Calculated properties

RbYTlInI6 in R3
functional: DFT-PBEsol
computed band gap: 2.34 eV

Na2SrO2 in P-3m1, #164, (11-20) facet, 11.2 Å slab
functional: DFT (LDA)
ionization potential: 3.50 eV

TiS3 in P2_1/m, #11, Re substituting for Ti (Re_Ti), 1 out of 8
functional: rVV10
computed widest gap near the Fermi level: 0.424 eV
computed gap between filled and empty levels: 0.000 eV
observed: TiS3 (P21/m): optical gap = 1.07 eV (at an unstated temperature, from the photocurrent's spectrum, on interconnected ribbons)

CsLiMgS2 in C2/m, #12, neutral vacancy on the S sublattice (V_S) (5-fold site), relative to the pure elements, supercell of 30 atoms
functional: DFT-PBEsol
formation energy: 4.27 eV